First-principles data

[hybrid DFT (HSE06)] GeSi2 (space group Cm), at 6 GPa: computed E_g^dir = 1.073 eV
[DFT (PBE)] RbCdF3 (space group Pm-3m), -2.25% biaxial strain in the (110) plane, other dimensions held: computed E_g^dir = 4.624 eV
[DFT (PBE)] InNbO₄ (space group P2/c, #13), +5.4% shear, axes [001] and [010]: computed E_g^dir = 3.274 eV
[GW (G0W0 from LDA)] YTaO4 (space group P-4m2), at 4 GPa: computed E_g^dir = 4.466 eV; vs lab value: YTaO4 (C2/c) at ambient pressure: band gap 5.0 eV (transmittance)
[r2SCAN+D4] β-GaSe (space group P63/mmc): computed E_g^dir = 1.333 eV; vs lab value: smallest direct gap 1.97 eV (powder, diffuse reflectance)
[hybrid DFT (HSE06)] Ge₄N₄SO (space group Cm, #8): computed E_g^dir = 3.812 eV
[GW (G0W0 from PBE)] marcasite-type FeSe2 (space group Pnnm): computed E_g^dir = 0.729 eV
[hybrid DFT (HSE06)] ordered PbS₀.₉Se₀.₁ (space group C2/m, #12), uniaxially strained by +4.5% along [001] (remark: doubtful: the cell's symmetry or starting geometry may have kept it from a lower structure): computed E_g^dir = 0.879 eV